Computed values

DFT (PBEsol) run on As4HgMgPb2 in I-4 finished: atomic volume = 29 Å3/atom
r²SCAN-L run on Ta2WMoN4 in P3m1, at 2 GPa finished: atomic volume = 10 Å3/atom
r²SCAN+D3(BJ)-ATM run on Te4Ti3 in R-3, biaxial ε∥ = -2%, (0001) plane finished: atomic volume = 28 Å3/atom
DFT (LDA) run on LaMnSn2Ti in I-4m2 (remark: doubtful) finished: atomic volume = 22 Å3/atom
PET-OMat-S (machine-learned potential) run on CsLaS2 in R-3m, biaxial ε∥ = -0.8%, (11-20) plane finished: atomic volume = 33 Å3/atom
DFT (PBEsol) run on body-centered cubic elemental tantalum, biaxial ε∥ = +1%, (111) plane finished: atomic volume = 18 Å3/atom [observed: unstrained Ta (Im-3m): volume 18.06 Å³/atom (diffraction)]
r²SCAN+SOC run on Al2O7W2 in C2/m finished: atomic volume = 11 Å3/atom
DFT (PBEsol) run on Nb9Zr in P4/mmm finished: atomic volume = 18 Å3/atom